* trigonal Cd2ZnSe3 (P3m1, no. 156): GGA-PBEsol lattice constant a 4.186 Å, lattice parameter c 20.75 Å, ρ_calc 5.558 g/cm^3, average distance from each atom to its closest neighbor 2.539 Å, minimum distance from Zn to its nearest neighbors 2.444 Å, longest Zn bond length in the first coordination shell 2.519 Å
* Co (Fm-3m), +0.5% uniaxial strain along [111]: GGA-PBE lattice constant a 3.526 Å, ρ_calc 8.929 g/cm^3, average distance from each atom to its closest neighbor 2.488 Å, minimum distance from Co to its nearest neighbors 2.488 Å, longest Co bond length in the first coordination shell 2.498 Å, mean ε_trans -0.107 %; vs observed: unstrained Co (fcc, Fm-3m): a = 3.554 Å (powder, in Co-W compact annealed at 800 C, X-ray diffraction); unstrained Co (β, Fm-3m): density 8.7 g/cm³ (293 K)
* tetragonal KScAg4O4 (I-4m2, no. 119): r2SCAN meta-GGA lattice constant a 5.484 Å, lattice parameter c 10.29 Å, ρ_calc 6.218 g/cm^3, average distance from each atom to its closest neighbor 2.094 Å, minimum distance from Ag to its nearest neighbors 2.083 Å, longest Ag bond length in the first coordination shell 2.153 Å
* tetragonal SnZnO2 (P4mm, no. 99), at a pressure of 1.5 GPa: PBE+D3(BJ) lattice constant a 3.855 Å, lattice parameter c 4.236 Å, ρ_calc 5.699 g/cm^3, average distance from each atom to its closest neighbor 2.065 Å, minimum distance from Sn to its nearest neighbors 2.219 Å, longest Sn bond length in the first coordination shell 2.219 Å
* tetragonal Si2Bi2O (I4/mmm, no. 139), at a pressure of 1 GPa: GGA-PBE lattice constant a 5.327 Å, lattice parameter c 10.54 Å, ρ_calc 5.440 g/cm^3, average distance from each atom to its closest neighbor 2.122 Å, minimum distance from O to its nearest neighbors 1.642 Å, longest O bond length in the first coordination shell 1.642 Å
* LaRu2P2 (I4/mmm), -1.2% biaxial strain in the (110) plane: r2SCAN meta-GGA lattice constant a 4.012 Å, lattice parameter c 10.82 Å, ρ_calc 7.684 g/cm^3, average distance from each atom to its closest neighbor 2.493 Å, minimum distance from Ru to its nearest neighbors 2.312 Å, longest Ru bond length in the first coordination shell 2.312 Å; vs observed: unstrained LaRu2P2 (ThCr2Si2-type tetragonal, I4/mmm): a = 4.025, c = 10.662 Å (powder X-ray diffraction)
* hexagonal LaY (P-6m2, no. 187), at a pressure of 2 GPa: DFT-LDA lattice constant a 3.498 Å, lattice parameter c 5.649 Å, ρ_calc 6.321 g/cm^3, average distance from each atom to its closest neighbor 3.472 Å, minimum distance from Y to its nearest neighbors 3.472 Å, longest Y bond length in the first coordination shell 3.498 Å
* baddeleyite-type hafnium oxide, (010)-plane biaxial strain: -4.5%: GGA-PBE lattice constant a 4.929 Å, cell length b 5.385 Å, lattice parameter c 5.112 Å, ρ_calc 10.45 g/cm^3, average distance from each atom to its closest neighbor 2.059 Å, minimum distance from O to its nearest neighbors 2.027 Å; vs observed: HfO2 (P21/c): a = 5.116, b = 5.172, c = 5.295 Å (on the paper's own axes); unstrained HfO2 (monoclinic, P21/c): density 10.3 g/cm³ (powder)
* rhombohedral Cd3InAlO6 (R3m, no. 160): GGA-PBEsol lattice constant a 3.434 Å, lattice parameter c 45.54 Å, ρ_calc 6.159 g/cm^3, average distance from each atom to its closest neighbor 2.126 Å
* orthorhombic WMo3S8 (Pmm2, no. 25), at a pressure of 3 GPa: PBE+D3(BJ) lattice constant a 3.124 Å, cell length b 11.72 Å, lattice parameter c 5.412 Å, ρ_calc 6.103 g/cm^3, average distance from each atom to its closest neighbor 2.391 Å, minimum distance from S to its nearest neighbors 2.389 Å
* rhombohedral GaAl3O6 (R3, no. 146), +1.5% uniaxial strain parallel to [0001]: GGA-PBEsol lattice constant a 4.818 Å, lattice parameter c 13.32 Å, ρ_calc 4.589 g/cm^3, average distance from each atom to its closest neighbor 1.877 Å, minimum distance from O to its nearest neighbors 1.871 Å, longest O bond length in the first coordination shell 2.100 Å
* orthorhombic TiNiSi (Pnma): GGA-PBE lattice constant a 6.159 Å, cell length b 3.664 Å, lattice parameter c 7.030 Å, ρ_calc 5.638 g/cm^3, average distance from each atom to its closest neighbor 2.401 Å, minimum distance from Ni to its nearest neighbors 2.308 Å; vs observed: a = 6.139 Å (powder, Guinier X-ray diffraction, on the paper's own axes)